Calculated properties

Ga5AlP5Sb (space group P3m1) was studied in GGA-PBEsol, where its shear modulus (Hill average) equals 39.44 GPa, its Young's modulus (Hill average) equals 100.8 GPa, its elastic constant C11 equals 126.1 GPa, its elastic constant C12 equals 51.43 GPa, its elastic constant C13 equals 41.77 GPa and its elastic constant C33 equals 159.9 GPa.

WMo3N4 (space group P-6m2) was studied in MACE-MPA-0 (machine-learned potential), where its shear modulus (Hill average) equals 210.5 GPa, its Young's modulus (Hill average) equals 542.7 GPa, its elastic constant C11 equals 693.8 GPa, its elastic constant C12 equals 308.3 GPa, its elastic constant C13 equals 249.1 GPa and its elastic constant C33 equals 870.8 GPa.

Within PET-OMat-S (machine-learned potential), YS (space group Fm-3m) (on the lattice of ScS) is found to have a shear modulus (Hill average) of 49.67 GPa, a Young's modulus (Hill average) of 136.8 GPa, an elastic constant C11 of 454.2 GPa, an elastic constant C12 of 51.73 GPa, an elastic constant C44 of 8.48 GPa and a Poisson's ratio (Hill average) of 0.377. Experimentally, unstrained YS (Fm-3m) has a Young's modulus of 125.5 GPa (single crystal, isotropic average of ultrasonic single-crystal elastic constants), a C11 of 250 GPa, a C12 of 20 GPa, a C44 of 30 GPa and a Poisson's ratio of 0.284 (single crystal, isotropic average of ultrasonic single-crystal elastic constants). Experimentally, unstrained YS (NaCl type, Fm-3m) has a shear modulus of 48.88 GPa (polycrystal).

PbZnSeTe (space group R3m) was studied in SevenNet-0 (machine-learned potential) (remark: doubtful: the cell is unstable against strain in DFT), where its shear modulus (Hill average) equals 6.36 GPa, its Young's modulus (Hill average) equals 17.90 GPa, its elastic constant C11 equals 41.29 GPa, its elastic constant C12 equals 24.43 GPa, its elastic constant C13 equals 27.08 GPa and its elastic constant C33 equals 56.75 GPa.

NbAl12 (space group Im-3) was studied in PET-OMat-S (machine-learned potential), where its shear modulus (Hill average) equals 35.79 GPa, its Young's modulus (Hill average) equals 93.44 GPa, its elastic constant C11 equals 131.4 GPa, its elastic constant C12 equals 54.33 GPa and its elastic constant C44 equals 34.07 GPa.

InGa2AsSb2 (space group I-4m2) was studied in r2SCAN meta-GGA, where its shear modulus (Hill average) equals 31.42 GPa, its Young's modulus (Hill average) equals 79.17 GPa, its elastic constant C11 equals 102.6 GPa, its elastic constant C12 equals 21.38 GPa, its elastic constant C13 equals 40.25 GPa and its elastic constant C33 equals 85.97 GPa.

Within PET-OMAD-S (machine-learned potential), LaSc3N4 (space group Cmmm) (on the lattice of YSc3N4) is found to have a shear modulus (Hill average) of 116.9 GPa, a Young's modulus (Hill average) of 298.5 GPa, a Poisson's ratio (Hill average) of 0.276, a longitudinal speed of sound in a polycrystal of 8.125 km/s, a transverse speed of sound in a polycrystal of 4.516 km/s and an elastic Debye temperature of 655.1 K.

rock-salt AgBr was studied in r2SCAN meta-GGA, where its shear modulus (Hill average) equals 10.06 GPa, its Young's modulus (Hill average) equals 28.11 GPa, its elastic constant C11 equals 66.61 GPa, its elastic constant C12 equals 35.48 GPa and its elastic constant C44 equals 7.45 GPa. When it is measured, the shear modulus is 8.7 GPa (isotropic-solid value), the Young's modulus is 25.3 GPa, the C11 is 56.3 GPa (bromyrite, single crystal, 299 K), the C12 is 33 GPa (single crystal, 293 K, ultrasonic) and the C44 is 7.28 GPa (rock salt, single crystal).

cubic SrCl2 was studied in GGA-PBE, where its shear modulus (Hill average) equals 13.19 GPa, its Young's modulus (Hill average) equals 35.00 GPa, its elastic constant C11 equals 66.59 GPa, its elastic constant C12 equals 17.33 GPa and its elastic constant C44 equals 8.44 GPa. As measured, it has a shear modulus of 14.41 GPa (fluorite, single crystal, 298 K, isotropic Hill average from single-crystal elastic constants, Brillouin scattering), a C11 of 70.2 GPa, a C12 of 16.4 GPa and a C44 of 9.72 GPa.

Within SevenNet-l3i5 (machine-learned potential), Re4Ag (space group I4/mmm) is found to have a shear modulus (Hill average) of 61.71 GPa, a Young's modulus (Hill average) of 172.4 GPa, an elastic constant C11 of 395.1 GPa, an elastic constant C12 of 176.2 GPa, an elastic constant C13 of 250.3 GPa and an elastic constant C33 of 363.8 GPa.

modified-fluorite RuO2 was studied in GFN1-xTB (tight binding), where its shear modulus (Hill average) equals 79.47 GPa, its Young's modulus (Hill average) equals 208.3 GPa, its elastic constant C11 equals 281.4 GPa, its elastic constant C12 equals 134.7 GPa, its elastic constant C44 equals 83.81 GPa and its Poisson's ratio (Hill average) equals 0.311. In the lab, it shows a C44 of 144 GPa (cubic Pa-3, Brillouin scattering).

Ga5NP3As (space group Cm) was studied in GFN1-xTB (tight binding), where its shear modulus (Hill average) equals 37.95 GPa and its Young's modulus (Hill average) equals 96.09 GPa.

Mn6AgNi (space group P4/mmm) was studied in MACE-MPA-0 (machine-learned potential), where its shear modulus (Hill average) equals 59.49 GPa, its Young's modulus (Hill average) equals 145.7 GPa, its elastic constant C11 equals 125.7 GPa, its elastic constant C12 equals 55.85 GPa, its elastic constant C13 equals 75.28 GPa and its elastic constant C33 equals 134.5 GPa.

Mg2SnGeO6 (space group R3) was studied in rigid-ion Morse (force field), where its shear modulus (Hill average) equals 78.94 GPa, its Young's modulus (Hill average) equals 204.2 GPa, its elastic constant C11 equals 328.6 GPa, its elastic constant C12 equals 130.4 GPa, its elastic constant C13 equals 85.11 GPa and its elastic constant C33 equals 251.2 GPa.

Within PET-OMAD-S (machine-learned potential), VW3 (space group Cmmm) is found to have a shear modulus (Hill average) of 104.0 GPa, a Young's modulus (Hill average) of 275.9 GPa, a Poisson's ratio (Hill average) of 0.326, a longitudinal speed of sound in a polycrystal of 4.927 km/s, a transverse speed of sound in a polycrystal of 2.504 km/s and an elastic Debye temperature of 338.2 K.

Bi2Sb2STe5 (space group C2/m) was studied in MACE-MPA-0+D3(BJ) (machine-learned potential), where its shear modulus (Hill average) equals 17.59 GPa, its Young's modulus (Hill average) equals 45.04 GPa, its Poisson's ratio (Hill average) equals 0.280, its longitudinal speed of sound in a polycrystal equals 2.869 km/s, its transverse speed of sound in a polycrystal equals 1.585 km/s and its elastic Debye temperature equals 166.4 K.

Within SevenNet-l3i5 (machine-learned potential), TiAl3N4 (space group P-43m) is found to have a shear modulus (Hill average) of 71.37 GPa, a Young's modulus (Hill average) of 185.3 GPa, an elastic constant C11 of 210.0 GPa, an elastic constant C12 of 124.8 GPa, an elastic constant C44 of 100.8 GPa and a Poisson's ratio (Hill average) of 0.298.

GeSiO4 (space group Cmmm) was studied in GGA-PBEsol, where its shear modulus (Hill average) equals 166.9 GPa and its Young's modulus (Hill average) equals 413.2 GPa.

Sc3BSn (space group Pm-3m) (on the lattice of Sc3BPb) was studied in PET-OMAD-S (machine-learned potential), where its shear modulus (Hill average) equals 66.20 GPa, its Young's modulus (Hill average) equals 155.1 GPa, its elastic constant C11 equals 187.9 GPa, its elastic constant C12 equals 23.94 GPa, its elastic constant C44 equals 57.36 GPa and its Poisson's ratio (Hill average) equals 0.171.

HfZr3C2N2 (space group Cm) was studied in PET-OMAD-S (machine-learned potential), where its shear modulus (Hill average) equals 154.3 GPa and its Young's modulus (Hill average) equals 378.8 GPa.

Within PET-OMat-S (machine-learned potential), Ga2AlAs3 (space group Cm) is found to have a shear modulus (Hill average) of 39.48 GPa and a Young's modulus (Hill average) of 97.66 GPa.

Within SevenNet-0 (machine-learned potential), CuAgInGaO4 (space group P3m1) is found to have a shear modulus (Hill average) of 31.08 GPa, a Young's modulus (Hill average) of 86.30 GPa, an elastic constant C11 of 163.5 GPa, an elastic constant C12 of 88.67 GPa, an elastic constant C13 of 93.43 GPa and an elastic constant C33 of 344.7 GPa.

Within MACE-MPA-0 (machine-learned potential), Be5ZnO6 (space group Cm) is found to have a shear modulus (Hill average) of 96.88 GPa and a Young's modulus (Hill average) of 245.3 GPa.

Au3Pd (space group Pm-3m) (on the lattice of Au3Cu) was studied in GGA-PBEsol, where its shear modulus (Hill average) equals 41.01 GPa, its Young's modulus (Hill average) equals 115.9 GPa, its elastic constant C11 equals 252.6 GPa, its elastic constant C12 equals 208.8 GPa, its elastic constant C44 equals 62.32 GPa and its Poisson's ratio (Hill average) equals 0.413.